Simulation summary

compound  space group  case  method  remark  result  measured
GaB3As2PSb  Cm, no. 8  -  DFT-PBEsol  -  lowest optical phonon at the zone centre (negative if imaginary) 110.4 cm⁻¹  -
AgCu2I4  P-42m, no. 111  -1.2% biaxial strain parallel to (001)  DFT (r2SCAN)  -  calculated band gap 0.00 eV  -
W2Ru5Al  Amm2  -  PET-OMAD-S (machine-learned potential)  -  shear modulus (Hill average) 102.9 GPa; Young's modulus (Hill average) 275.3 GPa; Poisson's ratio (Hill average) 0.337; longitudinal speed of sound in a polycrystal 5.594 km/s; transverse speed of sound in a polycrystal 2.772 km/s; elastic Debye temperature 384.8 K  -
Ti4PdInC2  P-6m2  -  DFT (r2SCAN)  -  volume 14.0 Å³/atom  -
SnGe  P-6m2  -  DFT-PBEsol  -  lowest optical phonon at the zone centre (negative if imaginary) 33.55 cm⁻¹  -
BaSrZnAl  R3m, no. 160  -  DFT-PBEsol  -  elastic constant C13 10.89 GPa; elastic constant C33 22.23 GPa; elastic constant C44 4.83 GPa; Drude plasma energy (mean over directions) 2.671 eV; Drude plasma energy (in the basal plane) 2.991 eV; Drude plasma energy (along c) 1.876 eV  -
Ga7AlN8  P3m1, no. 156  -  PET-OMat-S (machine-learned potential)  -  mean lattice thermal conductivity at 300 K 126.7 W/(m K); lattice thermal conductivity across the c axis at 300 K 148.4 W/(m K); lattice thermal conductivity along the c axis at 300 K 83.35 W/(m K); mean lattice thermal conductivity at 300 K with a single isotope of each element 146.7 W/(m K)  -
SrCa  R-3m, no. 166  -  DFT-PBEsol  -  resistivity times mean free path, ρλ (in the basal plane) 19.98 10⁻¹⁶ Ω m²; resistivity times mean free path, ρλ (along c) 19.81 10⁻¹⁶ Ω m²  -
Ba2SrSO6  Fm-3m, no. 225  1.5 GPa  DFT (r2SCAN)  -  static permittivity 14.8  -
BeZn3S4  P-43m, no. 215  +1.6% uniaxial strain parallel to [001]  r2SCAN+D3(BJ)  -  energy relative to the unstrained cell 1.057 meV/atom; uniaxial stress, positive in tension 1.204 GPa  -
Ca3Al2O6  I4/mmm, no. 139  6 GPa  MN12-SX  -  calculated smallest direct gap 4.304 eV  -
Sr4PBiO  I4mm, no. 107  -  PBEsol+D3  doubtful  hole mass (harmonic mean over directions) 0.282 m_e  -
PtPb  P6_3/mmc, no. 194  -  hybrid DFT (HSE06)  -  density of states within about 0.4 eV of the Fermi level 0.385 states/eV per atom; highest zone-centre vibration of the computed cell 169.3 cm⁻¹  -
HgSbO2I  P2_1/m, no. 11  -  r2SCAN+rVV10  -  volume 22.9 Å³/atom  -
Cs2BrClF4  P2/m  -  DFT (r2SCAN)  -  mean distance from Cl to its 2 nearest neighbours 1.872 Å; mean distance from Br to its 2 nearest neighbours 1.971 Å  -
Co2FeSi  Fm-3m, no. 225  +0.75% biaxial strain parallel to (001)  DFT (r2SCAN)  -  density of states within about 0.2 eV of the Fermi level 0.175 states/eV per atom; mean Fermi velocity 9.081 10⁵ m/s; spin polarisation near the Fermi level 63.96 %; largest spin moment on one atom 3.136 μB; energy relative to the unstrained cell 1.231 meV/atom; mean in-plane stress, positive in tension 2.527 GPa  unstrained Co2FeSi (L2_1 full Heusler, Fm-3m): ordered moment = 2.6 μB (for Fe, 300 K, XMCD at L2)
RuPt4  I4/m, no. 87  -  MACE-MPA-0 (machine-learned potential)  -  lowest optical phonon at the zone centre (negative if imaginary) 92.41 cm⁻¹  -
Pb2Zn3CdO6  C2, no. 5  -  DFT-PBEsol  -  lowest optical phonon at the zone centre (negative if imaginary) -169.9 cm⁻¹; mean electronic relative permittivity 7.247; long-wavelength refractive index (mean over directions) 2.692  -
Hf7Ir  I4/mmm, no. 139  -  SG4  -  volume 20.0 Å³/atom  -
NbSi4C2Ge3  Imm2, no. 44  -  DFT (r2SCAN)  without LO-TO splitting  top optical phonon 787 cm-1  -
Cd3SbBr2Cl  Pm, no. 6  -  DFT-PBEsol  -  energy of formation -0.62 eV/atom  -
KScO2  P6_3/mmc, no. 194  with the lattice vectors of KLuO2  DFT-PBEsol  -  lowest optical phonon at the zone centre (negative if imaginary) 59.05 cm⁻¹; mean electronic relative permittivity 3.926; long-wavelength refractive index (mean over directions) 1.981; birefringence (extraordinary less ordinary index) -0.217  -
CaAl2O4  Fd-3m, no. 227  -  DD-r2SCANH+SOC  -  calculated smallest direct gap 8.062 eV  -
YAgSe2  C2/m, no. 12  -0.5% biaxial strain parallel to (010)  TM  -  calculated smallest direct gap 1.820 eV  -
SrAg5  P6/mmm  +3% biaxial strain in the (11-20) plane, other dimensions held  SCAN+rVV10  -  density of states within about 0.2 eV of the Fermi level 0.382 states/eV per atom; energy relative to the unstrained cell 18.50 meV/atom; mean in-plane stress, positive in tension 4.785 GPa  -
Hf2VS3Se3  R3  -  rVV10  -  energy of formation -1.21 eV/atom  -
Sr2CuO3  Immm, no. 71  -1% uniaxial strain parallel to [001]  PET-MAD-S 1.6 (machine-learned potential)  -  lowest optical phonon at the zone centre (negative if imaginary) 120.8 cm⁻¹  -
Rh3P2  P-4m2, no. 115  -  DFT (LDA)  doubtful: it includes the strain energy of another functional's geometry  energy of formation -0.73 eV/atom  -
NbPd4  I4/m  -1.5% biaxial strain in the (001) plane, other dimensions held  DFT (r2SCAN)  -  density of states within about 0.2 eV of the Fermi level 0.700 states/eV per atom; energy relative to the unstrained cell 9.547 meV/atom; mean in-plane stress, positive in tension -6.999 GPa  -
PdCuAl2  P4/mmm  -  DFT-PBEsol  without LO-TO splitting  top optical phonon 314 cm-1  -
enargite (Cu3AsS4)  -  +0.5% biaxial strain parallel to (100)  DFT-PBEsol  -  density of states within about 0.4 eV of the Fermi level 0.219 states/eV per atom; energy relative to the unstrained cell 0.428 meV/atom; mean in-plane stress, positive in tension 0.757 GPa  -
In2AlSb3  P3m1, no. 156  -  DFT (LDA)  -  calculated smallest direct gap 0.223 eV  -